DFT results

According to DFT (PBEsol), TiSc2Mg2 (I4/mmm, no. 139) has a V/N of 21 Å^3/atom.
According to DFT (PBEsol), ZnCd3Mg2O6 (P2/m, no. 10) (ε_[010] = -1.5%, uniaxial) has a V/N of 12 Å^3/atom.
According to r2SCAN meta-GGA, Ba2ZnBi2 (Ibam) (-1.2% uniaxial strain along [010]) has a V/N of 38 Å^3/atom. In experiments on unstrained Ba2ZnBi2 (Ibam), the volume is 36.96 Å³/atom (200 K, diffraction).
According to N12, CuBa2LiP2 (P-6m2, no. 187) has a V/N of 23 Å^3/atom.
According to PET-OMat-S (machine-learned potential), Cd2Zn5S4Se3 (R3m) has a V/N of 23 Å^3/atom.
According to HSE06+D3, BClBrI (P2_1/m, no. 11) (-1% biaxial strain parallel to (010)) has a V/N of 36 Å^3/atom.
At the rev-vdW-DF2 level, Sb3Ga3N5As (P3m1, no. 156) (+1% biaxial strain parallel to (0001)) shows a V/N of 18 Å^3/atom.
At the DFT (PBEsol) level, CdI3 (C2, no. 5) (+1.6% biaxial strain parallel to (100)) shows a V/N of 44 Å^3/atom.
At the r2SCAN+D3(BJ)-ATM level, SrSb4O6Br2 (I4/mmm, no. 139) shows a V/N of 18 Å^3/atom.
According to HSE06 hybrid DFT, Ir2Sc4Li (R-3m, no. 166) has a V/N of 19 Å^3/atom.
At the r2SCAN meta-GGA level, PdCuSn6 (R-3) shows a V/N of 24 Å^3/atom.
At the rVV10 level, thiourea (CH4N2S) (Pnma) (at 2 GPa) shows a V/N of 9 Å^3/atom. Measurements on CH4N2S (Pnma) at ambient pressure find a volume of 11.27 Å³/atom (diffraction).